Calculated properties

We ran DFT (LDA) on SrAu$_2$ intermetallic [Fd$\bar{3}$m, #227] and found that its volume is 21.7 Å³ per atom. When SrAu2 (Imma) is measured, the volume is 24.15 Å³/atom (diffraction). When W$_2$RuPt intermetallic [P4/mmm, #123] is calculated with TPSS, the density of states within about 0.2 eV of the Fermi level is 0.512 states/eV per atom and the mean Fermi velocity is 6.106 10⁵ m/s. We ran DFT (LDA) on 1T-titanium ditelluride [P$\bar{3}$m1, #164] (+0.5% uniaxial deformation along [1$\bar{1}$00]) and found that its lowest optical phonon at the zone centre (negative if imaginary) is 103.4 cm⁻¹. We ran DFT (r2SCAN) on KAuI$_2$ (potassium diiodoaurate) [C2/m, #12] (using the TlAuI$_2$ cell parameters) (remark: without LO-TO splitting) and found that its highest zone-center phonon frequency is 205 cm⁻¹. When HfTi$_3$CN$_3$ [Pm$\bar{3}$m, #221] is calculated with PBEsol+DMFT, the largest lasting moment of a d shell in the paramagnet is 0.079 μB, the largest instantaneous moment of a d shell is 1.456 μB and the mass enhancement of the quasiparticles is 1.146. When VWTi$_2$Si$_4$ (vanadium tungsten titanium silicide) [Pmm2, #25] is calculated with SevenNet-l3i5 (machine-learned potential) (remark: without LO-TO splitting), the highest zone-center phonon frequency is 397 cm⁻¹. When Rh₂RuCuZr₈ [I4/mmm, #139] is calculated with WC, the density of states within about 0.4 eV of the Fermi level is 0.827 states/eV per atom. When ordered V$_5$In$_{0.5}$Ga$_{0.5}$ [C2/m, #12] is calculated with hybrid DFT (HSE06), the volume is 13.8 Å³ per atom. We ran DFT (PBEsol) on CdGePBi [I212121] (remark: without LO-TO splitting) and found that its highest zone-center phonon frequency is 319 cm⁻¹. We ran GAM on Y$_2$Zr$_2$PbSb (yttrium zirconium lead antimonide) [Imma, #74] (remark: doubtful) and found that its energy of mixing from YZrPb and YZrSb in the P4/nmm structure is 2.858 meV/atom. When Ca2BN2H [R-3m] is calculated with PET-MAD-S 1.6 (machine-learned potential) (remark: without LO-TO splitting), the highest zone-center phonon frequency is 1742 cm⁻¹. We ran hybrid DFT (HSE06) on ordered In$_2$S$_2$Te$_{0.5}$Se$_{0.5}$ [C2/m, #12] and found that its computed smallest direct gap is 0.715 eV. We ran optPBE-vdW on LaAu2Si2 [I4/mmm] and found that its density of states within about 0.2 eV of the Fermi level is 0.300 states/eV per atom. We ran DFT (LDA) on LiZrNO [Pmmn, #59] (remark: doubtful) and found that its hole mass (harmonic mean over directions) is 0.466 m_e. We ran optB88-vdW on NaCl-type tin telluride and found that its volume is 34.4 Å³ per atom. In the lab, it shows a volume of 31.55 Å³/atom (diffraction). We ran hybrid DFT (HSE06) on BaZnO$_2$ (barium zincate) [Cmcm, #63] ((010) in-plane biaxial strain of -1%) and found that its computed band gap is 3.93 eV.